DFT results

Task: estimate the PBE result for rhombohedral ordered In₀.₈Al₀.₂P₀.₄Sb₀.₆ (space group R3m).
Answer: mass density 4.883 g/cc, ⟨d_NN⟩ 2.652 angstrom, cell parameter a 4.440 angstrom, c-axis lattice parameter 54.58 angstrom and ⟨d_NN⟩ (P site, 4-fold coordination) 2.649 angstrom

Q: What does SCAN give for LuScO3 (space group P3m1) (on the lattice of LaScO3)?
A: The calculated VBM–CBM gap is 3.58 eV.

Task: estimate the PBE result for marcasite-type FeSe2 (space group Pnnm).
Answer: modulus of rigidity (Hill average) 90.37 GPa, Young's modulus (Voigt–Reuss–Hill average) 215.2 GPa, ν_VRH 0.191, longitudinal sound speed in the polycrystalline material 5.812 km/s and aggregate shear-wave velocity V_S 3.594 km/s

Task: estimate the PBE+U result for Mn2GaAlO5 (space group P63/mmc).
Answer: cell volume per atom 11.8 Å^3/atom

Q: What does GFN1-xTB (tight binding) give for rhombohedral ordered Si₃.₅Ge₀.₅C₃ (space group R3m) (at 4 GPa)?
A: The D(E) averaged from about 0.4 eV below to about 0.4 eV above E_F is 0.195 states/eV per atom.

Task: estimate the MACE-MPA-0 (machine-learned potential) result for CsCNS (space group Pnma).
Answer: formation energy -0.54 eV atom⁻¹
As measured, it has a formation enthalpy of -50 kcal/mol, or -0.542 eV/atom (298 K, thiocyanate).

Q: What does PET-OMat-S (machine-learned potential) give for rhombohedral ordered In₀.₂Ga₀.₈As (space group R3m) (-1.6% uniaxial strain along [1-100])?
A: The cell volume per atom is 24.8 Å^3/atom.

Task: estimate the PET-OMat-S (machine-learned potential) result for tetragonal La₃V₃Tl₂C₂ (lanthanum vanadium thallium carbide) (space group P4̄m2).
Answer: cell volume per atom 21.6 Å^3/atom

Q: What does r2SCAN give for Cs2MnTe2 (space group Ibam)?
A: The cell volume per atom is 44.8 Å^3/atom.
Measurements on it find a volume of 43.20 Å³/atom (diffraction).

Task: estimate the PBE result for orthorhombic TiSi (titanium silicide) (space group Cmmm) (+3% biaxial strain in the (001) plane).
Answer: D(E) averaged from about 0.2 eV below to about 0.2 eV above E_F 0.628 states/eV per atom, energy relative to the unstrained structure 14.89 meV atom⁻¹ and half-trace of the in-plane stress tensor (compression negative) 5.213 GPa

Task: estimate the PBE+D3(BJ) result for trigonal NbReS₃Te (space group P3m1).
Answer: formation energy -0.68 eV atom⁻¹

Q: What does SevenNet-0 (machine-learned potential) give for tetragonal RuCoNiSi₆ (ruthenium cobalt nickel silicide) (space group I4mm) (at 6 GPa)?
A: The cell volume per atom is 13.3 Å^3/atom.